DFT results

| Compound | Space group | Case | Functional | Remark | Result | observed |
|---|---|---|---|---|---|---|
| La2ScTiO6 | P4/mmm | - | DFT (r2SCAN) | doubtful | total magnetic moment per atom 0.09 Bohr magnetons per atom | - |
| SrSn₂As₂ | R3̄m, rhombohedral | (0001) in-plane biaxial strain of +1.6% | revPBE+D3(BJ) | - | volume 27.2 Å^3/atom | unstrained SrSn2As2 (R-3m): volume = 27.27 Å³/atom (diffraction) |
| InAlN₂ | Cm, monoclinic | (100) plane strained biaxially by +2.4%, remaining dimensions unchanged | DFT (r2SCAN) | - | strain energy 17.73 meV atom⁻¹; direction-averaged in-plane stress σ_ip (positive for tension) 8.979 GPa | - |
| NbCoNiAl | P4mm, tetragonal | - | DFT (PBE) | - | ΔE_f -0.41 eV atom⁻¹ | - |
| beryllium (Be) | P6₃/mmc, hexagonal | (0001) in-plane biaxial strain of +0.8% | PET-MAD-S 1.6 (machine-learned potential) | - | volume 8.1 Å^3/atom | unstrained Be (P63/mmc): volume = 8.11 Å³/atom (diffraction) |
| WMoO₆ | P4cc, tetragonal | - | AM05 | doubtful | effective mass of electrons 0.22 m₀ | - |
| Co₃NiSi₈ | Cmmm, orthorhombic | under uniaxial strain of -1% in the [100] direction | PET-OMat-S (machine-learned potential) | - | strain energy 0.694 meV atom⁻¹; stress along the uniaxial loading direction (positive for tension) -1.731 GPa | - |
| Sb4Ga3AlN8 | P3m1 | - | DFT (PBEsol) | - | mass per unit volume 5.788 g/cm3; mean NN distance 2.027 Å; unit-cell parameter a 3.211 Å; lattice constant c 26.84 Å; ⟨d⟩ from the Sb site to its 4 NNs 2.379 Å | - |
| lanthanum yttriate (LaYO₃) | P3m1, trigonal | - | PW91 | - | calculated VBM–CBM gap 4.13 eV | - |
| OsPAs | Pmn2₁, orthorhombic | 6 GPa | DFT (PBE) | without LO-TO splitting | highest phonon wavenumber at q = 0 (without LO–TO splitting) 485 cm-1 | - |
| Co2Ni2Cu4Al7 | P3m1 | -3.6% biaxial strain in the (0001) plane | DFT (PBE) | - | volume 13.5 Å^3/atom | - |
| C15 Laves phase BaPd₂ | Fd3̄m, cubic | - | r2SCAN+rVV10 | doubtful | DOS within ~0.2 eV of E_F 0.166 states/eV per atom | - |
| SrAl₂ZrO₆ | R32, rhombohedral | - | DFT (PBEsol) | - | calculated VBM–CBM gap 3.57 eV | - |
| wurtzite cadmium(II) telluride | P6₃mc, hexagonal | - | PBE0@PBE | - | calculated VBM–CBM gap 2.20 eV | CdTe (P63mc): band gap = 1.47 eV (film, UV-Vis absorption) |
| CdZnTe₂ | P4̄m2, tetragonal | under uniaxial strain of +1.6% in the [001] direction | DFT (PBE) | - | lowest zone-center optical phonon frequency (negative if imaginary) 46.95 cm-1 | - |
| La₂TiNiO₆ | P4/mmm, tetragonal | - | CHGNet 0.3.0 (machine-learned potential) | - | volume 12.2 Å^3/atom | - |